Calculated properties

crystal	symmetry	system	theory	remark	result	observed
LiScIrSb	No. 216	-	MS2	-	hole mass (harmonic mean over directions) 0.313 m_e	-
Ti3VAl2C2	No. 156	-	PET-OMat-S (machine-learned potential)	without LO-TO splitting	top optical phonon 662 cm⁻¹	-
Sn4P7N	R3	-	DFT (PBEsol)	-	calculated band gap 0.00 eV	-
YZrZn4	No. 216	-	rSCAN	-	density of states within about 0.2 eV of the Fermi level 1.119 states/eV per atom	-
CuBi3O6	No. 10	-	LAK	doubtful: it includes the strain energy of another functional's geometry	energy of formation -1.17 eV per atom	-
Ba3MoO6	C2/m	-0.75% biaxial strain in the (001) plane	SevenNet-l3i5 (machine-learned potential)	-	volume 17.6 Å³ per atom	-
LaAu2Ge2	I4/mmm	-	MACE-MPA-0 (machine-learned potential)	-	volume 21.4 Å³ per atom	-
Ca2CdCuGa6	C222	-	HISS	-	calculated band gap 0.00 eV	-
NiHgF6	No. 148	-	r2SCAN meta-GGA	without LO-TO splitting	top optical phonon 624 cm⁻¹	-
FeMn2CoAl2	No. 139	-	WC	-	density of states within about 0.4 eV of the Fermi level 1.014 states/eV per atom; spin polarisation near the Fermi level -35.37 %; largest spin moment on one atom 2.683 μB	-
AgGaCl3Br	No. 1	-	PET-OMAD-S (machine-learned potential)	-	energy of formation -0.90 eV per atom	-
VNb2	No. 164	-	HSE06 hybrid DFT	doubtful: it includes the strain energy of another functional's geometry	energy of formation 0.09 eV per atom	-
strontium molybdate(VI)	No. 15	on the lattice of HgMoO4	DFT (PBEsol)	-	mean electronic relative permittivity 4.087; long-wavelength refractive index (mean over directions) 2.022	unstrained SrMoO4 (I41/a): refractive index = 1.91 (at 589 nm)
In2PAs	No. 156	+2.4% biaxial strain in the (0001) plane	GFN1-xTB (tight binding)	-	lowest optical phonon at the zone centre (negative if imaginary) 24.97 cm⁻¹	-
HfAgGa	No. 187	-	SCAN+rVV10	-	density of states within about 0.4 eV of the Fermi level 0.487 states/eV per atom	-
ScInN2	No. 129	-	MACE-MPA-0+D3(BJ) (machine-learned potential)	-	bulk modulus 181 GPa	-
RaSrSTe	R3m	+3% uniaxial strain along [0001], other dimensions held	r2SCAN meta-GGA	-	static permittivity 12.8	-
Ba2IrZnO6	No. 225	-2% biaxial strain in the (001) plane	DFT (PBEsol)	not the ground state	lowest optical phonon at the zone centre (negative if imaginary) 69.88 cm⁻¹	-
Cs2RbI3	No. 164	-	DFT (PBEsol)	-	lowest optical phonon at the zone centre (negative if imaginary) 33.98 cm⁻¹; mean electronic relative permittivity 2.876; long-wavelength refractive index (mean over directions) 1.696; birefringence (extraordinary less ordinary index) 0.003	-
NbAl	No. 11	on the lattice of VAl	HSEsol	-	density of states within about 0.2 eV of the Fermi level 0.380 states/eV per atom; mean Fermi velocity 5.657 10⁵ m/s	-
dichlorodioxomolybdenum(VI)	No. 26	-	r²SCAN+rVV10	-	energy of formation -1.64 eV per atom	MoO2Cl2 (phase not stated): formation enthalpy = -173 kcal/mol
Rb2LuGaCl6	No. 148	-	DFT-LDA	doubtful	hole mass (harmonic mean over directions) 0.796 m_e	-
TiAg	No. 164	4 + 4 superlattice	DFT-LDA	-	volume 16.1 Å³ per atom	TiAg (P4/mmm): volume = 17.17 Å³/atom (diffraction)
Zr2InC	No. 166	-	r²SCAN+rVV10	-	energy of formation -0.86 eV per atom	-